First-principles data

Q: What does PET-MAD-S 1.6 (machine-learned potential) give for a Ru atom occupying a Sb lattice site in Cu3SbS4 [Pmn2_1] (1 in 4)?
A: The substitution energy is 0.10 eV.

Task: estimate the MACE-MPA-0 (machine-learned potential) result for Zr3Pt2PdZn3 [P-62m].
Answer: shear modulus (Hill average) 37.56 GPa, Young's modulus (Hill average) 102.5 GPa, elastic constant C11 172.8 GPa, elastic constant C12 96.67 GPa, elastic constant C13 111.9 GPa and elastic constant C33 148.5 GPa

Q: What does MS-PBEl give for Hf2Cu2GeSiSb2 [P-4m2]?
A: The density of states within about 0.4 eV of the Fermi level is 0.256 states/eV per atom.

Q: What does DFT-r2SCAN give for an In atom occupying a Mg lattice site (12-fold site) in Mg9LaGa3 [P-1] (1 in 18)?
A: The density of states within about 0.4 eV of the Fermi level is 0.381 states/eV per atom.

Task: estimate the r2SCAN+SOC result for NiCuSn2 [P-3m1].
Answer: density of states within about 0.4 eV of the Fermi level 0.395 states/eV per atom

Q: What does DFT-HSE06 give for the (100) surface of Sc3Pt2Al [Immm] (3.5 Å film)?
A: The density of states within about 0.2 eV of the Fermi level is 0.476 states/eV per atom.

Q: What does r2SCAN+D4 give for a S atom occupying a Se lattice site (site 3 of 5) in InGa7Te3Se5 [P3m1] (1 in 15)?
A: The substitution energy is -0.12 eV.

Task: estimate the DFT-r2SCAN result for a neutral Ir vacancy in ScZrIrAg [F-43m] (32-atom cell).
Answer: density of states within about 0.4 eV of the Fermi level 0.739 states/eV per atom

Q: What does BLYP give for the La2PdZn(110) surface [P2_1/m] (10.6 Å film) (remark: doubtful: it includes the strain energy of another functional's geometry)?
A: The surface energy is 0.70 J/m².

Task: estimate the r2SCANh result for CuAlSTe [Cc].
Answer: calculated widest gap near the Fermi level 2.508 eV and calculated gap between filled and empty levels 2.508 eV

Q: What does DFT-PBEsol give for Ba2Al [P-62m]?
A: The density of states within about 0.4 eV of the Fermi level is 1.159 states/eV per atom, the elastic constant C11 is 19.92 GPa, the elastic constant C12 is 22.22 GPa, the elastic constant C13 is 11.76 GPa, the elastic constant C33 is 31.07 GPa and the elastic constant C44 is 12.97 GPa.

Q: What does vdW-DF-C09 give for the Lu2Pt(001) surface [Pnma] (12.7 Å film)?
A: The calculated band gap is 0.00 eV.

Q: What does DFT-HSE06 give for the Mg2AgGaS4(100) surface [I-42m] (14.2 Å film)?
A: The ionization potential is 6.96 eV.

Q: What does DFT-PBEsol give for a Cu atom occupying an Al lattice site in L21 NbRu2Al (1 in 8)?
A: The density of states within about 0.4 eV of the Fermi level is 0.401 states/eV per atom.

Q: What does DFT-r2SCAN give for the AgHS(110) surface [Ama2] (10.8 Å film)?
A: The surface energy is 0.15 J/m².

Q: What does r2SCAN+D3(BJ) give for S substituting for Se (next to 1 Ir and 2 Sn) in IrSnSe4 [C2/m] (1 in 24)?
A: The substitution energy is -0.20 eV.

Q: What does DFT-r2SCAN give for the NbPd(100) surface [C2/m] (9.1 Å film)?
A: The mean distance to the nearest neighbour is 2.682 Å, the distance between the film's outermost nuclei is 6.733 Å and the shortest distance between two atoms is 2.676 Å.

Task: estimate the r2SCAN+D3(BJ) result for the NbPd2(100) surface [I4/mmm] (6.7 Å film).
Answer: surface energy 2.98 J/m²

Task: estimate the DFT-HSE06 result for the neutral W self-interstitial in Ti2W2N3 [I4/mmm] (35-atom cell, from the pure elements) (remark: doubtful: it includes the strain energy of another functional's geometry).
Answer: defect formation energy 9.93 eV

Task: estimate the r2SCAN+SOC result for the La4RuIr(100) surface [Cmmm] (14.1 Å film).
Answer: work function 2.62 eV

Q: What does DFT-r2SCAN give for V2RhC [P6_3/mmc]?
A: The density of states within about 0.4 eV of the Fermi level is 0.725 states/eV per atom.

Q: What does TASK give for the YNbIr2Sb2(010) surface [Pmn2_1] (9.0 Å film)?
A: The calculated smallest direct gap is 0.334 eV.

Q: What does DFT-PBEsol give for ordered Hf0.5Ti0.5Se2 [Pc]?
A: The volume is 20.9 Å³ per atom.

Task: estimate the DFT-PBEsol result for the ZrAsS(100) surface [Immm] (7.2 Å film).
Answer: work function 4.30 eV

Q: What does PET-OMat-S (machine-learned potential) give for HfZrFe2Cu [Cc]?
A: The transverse speed of sound in a polycrystal is 2.123 km/s and the elastic Debye temperature is 285.6 K.

Measurements on CoGeO3 (C2/c) find an ordered moment of 4.39 μB (single crystal, for Co, 3 K, single-crystal neutron diffraction).
Q: What does r2SCAN+rVV10 give for CoGeO3 [C2/c]?
A: The largest spin moment on one atom is 2.659 μB.

Task: estimate the MS2 result for a neutral C-on-Al antisite defect in WAlC2 [P3m1] (36-atom cell).
Answer: density of states within about 0.4 eV of the Fermi level 0.307 states/eV per atom

Task: estimate the DFT-PBEsol result for SrMg2V2O8 [R3m] (remark: doubtful: the cell and its end members may not have kept one structure).
Answer: energy of mixing from Sr3V2O8 and Mg3V2O8 in the R-3m structure 113.7 meV/atom

Q: What does DFT-r2SCAN give for the ZrCo4P2(001) surface [P4_2/mnm] (8.7 Å film)?
A: The density of states within about 0.2 eV of the Fermi level is 0.628 states/eV per atom, the spin polarisation near the Fermi level is -34.09 % and the largest spin moment on one atom is 1.611 μB.

Q: What does r2SCAN+rVV10 give for TaRuCoAl [F-43m]?
A: The density of states within about 0.4 eV of the Fermi level is 0.343 states/eV per atom, the spin polarisation near the Fermi level is 96.91 % and the largest spin moment on one atom is 1.154 μB.

Task: estimate the DFT (LDA) result for a neutral Ga-on-Ca antisite defect in Ca2Ni2GaC [Immm] (24-atom cell).
Answer: density of states within about 0.4 eV of the Fermi level 0.439 states/eV per atom

Q: What does DFT-PBEsol give for Fe5Co4Si3 [Imm2]?
A: The volume is 10.6 Å³ per atom.